HSE06+D3 predicts that PdGa [P213] has a ΔE_f of -0.86 eV atom⁻¹. In the lab, it shows a formation enthalpy of -143.2 kJ/mol (powder, direct synthesis calorimetry).

PBE0 predicts that TbRbSe₂ [R-3m, rhombohedral] has a ΔE_f of -1.98 eV atom⁻¹.

hybrid DFT (HSE06) gives pyrite-type manganese diselenide [Pa-3, cubic] a ΔE_f of -0.71 eV atom⁻¹. In the lab, it shows a formation enthalpy of -180.5 kJ/mol (single crystal, 298.15 K, recalculated from 630-760 K with estimated heat capacity, emf).

BEEF-vdW predicts that B2 LuIr [Pm-3m] has a ΔE_f of -0.92 eV atom⁻¹. When LuIr (Pm-3m) is measured, the formation enthalpy is -171 kJ/mol, or -0.886 eV/atom (298 K, high temperature calorimetry).

vdW-DF2 gives cubic cesium tin chloride [Pm-3m, cubic] a ΔE_f of -1.73 eV atom⁻¹.

BLYP gives Ba2Cu3O4Cl2 [I4/mmm] a ΔE_f of -1.66 eV atom⁻¹.

r²SCANh gives InSb₂S₄Cl [C2/m, monoclinic] a ΔE_f of -0.59 eV atom⁻¹.

LAK predicts that A15 IrV₃ has a ΔE_f of -0.55 eV atom⁻¹.

r²SCAN0 predicts that senarmontite (antimony trioxide) has a ΔE_f of -1.38 eV atom⁻¹. Experiment gives Sb2O3 (Fd-3m) a formation enthalpy of -721 kJ/mol (β, cubic).

r²SCAN+D3 predicts that SrMgF₄ (strontium magnesium fluoride) [P2₁, monoclinic] has a ΔE_f of -4.05 eV atom⁻¹.

AM05 predicts that D03 Fe3Ga [Fm-3m] has a ΔE_f of -0.10 eV atom⁻¹.

r²SCAN+rVV10, corrected for spin-orbit coupling predicts that HgBa₂S₅ [Pnma, orthorhombic] has a ΔE_f of -1.38 eV atom⁻¹.